Calculated properties

GaAlSe3 (Cmc21), (010) biaxial strain, ε∥ = +2.4%, ε⊥ = 0 by HSE06+D3(BJ) → theoretical Eg 2.37 eV
Cs2KHSe2O8 (C2/m) by GW (G₀W₀@HSE06) → theoretical minimum direct energy gap 7.930 eV
Rh3Cd2In (P4/mmm) by SevenNet-0 (machine-learned potential) → elastic stiffness c44 63.99 GPa, ν_VRH 0.375, polycrystalline longitudinal sound velocity 4.325 km s⁻¹, polycrystalline shear wave velocity 1.935 km s⁻¹, Debye temperature from elastic constants 253.0 K
Co5Pd3 (R3m) by r²SCAN → magnetic moment per atom 1.34 μB per atom
TiMnAu6 (C2/m) by BEEF-vdW → density of states within about 0.2 eV of the Fermi energy 0.567 states/eV per atom, spin polarisation in the vicinity of the Fermi level -9.28 %, maximum atom-resolved spin moment 4.155 μB
Fe3Au8 (C2/m), ferromagnetic (010) planes stacked antiferromagnetically by GGA-PBEsol → density of states within about 0.4 eV of the Fermi energy 0.886 states/eV per atom, maximum atom-resolved spin moment 3.179 μB, energy relative to the ferromagnetically initialized state 95.86 meV per Fe atom
Pb4Ge3Sn (Cmm2), +2% biaxial strain in the (100) plane by HSE06 → density of states within about 0.2 eV of the Fermi energy 0.221 states/eV per atom
PdAg2Se (Cmcm), (001) biaxial strain, ε = -2.25% by MN15-L → density of states within about 0.2 eV of the Fermi energy 0.106 states/eV per atom
ordered Ba0.5Ca0.5Se0.5Te0.5 (Cm) by PET-OMAD-S+D3(BJ) (machine-learned potential) → Hill shear modulus 24.63 GPa, isotropic Young's modulus in the Voigt–Reuss–Hill (VRH) scheme 62.07 GPa, largest normal-mode wavenumber at the simulation cell's Brillouin-zone center 229.5 cm^-1, ΔE relative to the R3m configuration 13.18 meV/atom, ν_VRH 0.260, polycrystalline longitudinal sound velocity 3.885 km s⁻¹
In3GaAl2Sb6 (Cm), Cm ordering, 67% unlike pairs by PET-MAD-S 1.6 (machine-learned potential) → polycrystalline longitudinal sound velocity 3.828 km s⁻¹, polycrystalline shear wave velocity 2.100 km s⁻¹, Debye temperature from elastic constants 219.5 K
stannous selenide (SnSe) (Pm-3m) by HSE06 → density of states within about 0.2 eV of the Fermi energy 0.436 states/eV per atom, average band velocity magnitude at EF 7.151 10⁵ m/s
Pt2Mo-type VNi2 (Immm), +2.4% biaxial strain in the (001) plane by HSE06 → mean atomic volume 11.3 Å^3/atom [measured: unstrained VNi2 (Immm): volume = 11.57 Å³/atom (diffraction)]
silver aluminium oxide (AgAlO2) (P63/mmc) by DD-r2SCANH → strong optical absorption onset E_onset at 10 μm⁻¹ 4.860 eV, optical reflectivity at a wavelength of 589 nm 13.38 %, refractive index n (λ = 589 nm) 2.153, extinction coefficient at 589 nm 0.000, refractive index n (λ = 193 nm) 2.073, extinction coefficient at 193 nm 2.089
Sr2CuPd3P4 (P-4m2) by AM05 (remark: doubtful: it includes the strain energy of another functional's geometry) → enthalpy of formation -0.76 eV/atom
Ba2PbS3 (P-3m1), P3m1 ordering, 17% unlike pairs by HSE06 → D_calc 5.220 g/cm³, mean nearest-neighbour (NN) spacing 3.119 angstrom, lattice parameter along the a axis 4.434 angstrom, c lattice constant 21.60 angstrom
PuPt5 (R3m) by GGA-PBEsol → magnetic moment per atom 0.00 μB per atom
TaNb2Co2Al7 (Cm) by r²SCAN → minimum first-shell coordination distance d_min of Ta 2.655 angstrom, longest Ta bond length in the first coordination shell 2.887 angstrom
NiRh2Ti3 (P-3m1), keeping the NiRh2Al3 lattice by r²SCAN → mean nearest-neighbour (NN) spacing 2.525 angstrom, avg. 1NN shell distance (Ti site) 2.682 angstrom
CaCuO2 (Pmmn) by r2SCAN+SOC → magnetic moment per atom 0.25 μB per atom
CdI3 (C2) by DD-r2SCANH → theoretical minimum direct energy gap 3.525 eV, median optical transition energy 7.280 eV
lithium aluminium oxide (LiAlO2) (P63/mmc), under 8 GPa pressure by HSE06 → mean atomic volume 9.2 Å^3/atom [measured: LiAlO2 (P41212) at ambient pressure: volume = 10.43 Å³/atom (345 K, diffraction)]
Y3Pd2In3 (P-62m), (0001) biaxial strain, ε = -0.8% by HSEsol → density of states within about 0.2 eV of the Fermi energy 0.486 states/eV per atom, energy difference ΔE with respect to the unstrained lattice 0.979 meV/atom, average in-plane normal stress (+ tensile, − compressive) -1.117 GPa
Sn2GeSe6 (P-3m1) by rev-vdW-DF2 → theoretical Eg 0.00 eV
ordered Cr2FeAl0.5Ga0.5 (Pmmn), (010) biaxial strain, ε∥ = -3%, ε⊥ = 0 by PET-OMAD-S (machine-learned potential) → energy difference ΔE with respect to the unstrained lattice 37.34 meV/atom, average in-plane normal stress (+ tensile, − compressive) -19.19 GPa
ZnScPdNi (F-43m) by r2SCAN-L → enthalpy of formation -0.55 eV/atom
strontium dioxide (SrO2) (Pnma), (001) biaxial strain, ε = -1.6% by HSE06+BSE → ground-state direct-exciton binding energy 2.572 eV
InSn2 (I4/mmm) by RPA@r2SCAN (remark: doubtful: it includes the strain energy of another functional's geometry) → enthalpy of formation 0.10 eV/atom
germanium disulphide (GeS2) (P63/mmc) by LDA → density of states within about 0.2 eV of the Fermi energy 0.472 states/eV per atom
Na3Ba3As2Bi (P-62m) by evGW0@r2SCAN → theoretical Eg 1.59 eV
rhombohedral potassium metaniobate (R3m), applied [11-20]–[1-100] shear of +0.75% by DSH → theoretical minimum direct energy gap 5.991 eV
Pb3SnSeTe2S (Pmm2) by r²SCAN → mean atomic volume 31.1 Å^3/atom
ZrRuCuAl (F-43m) by MACE-MPA-0 (machine-learned potential) → polycrystalline longitudinal sound velocity 5.202 km s⁻¹, polycrystalline shear wave velocity 2.047 km s⁻¹, Debye temperature from elastic constants 276.6 K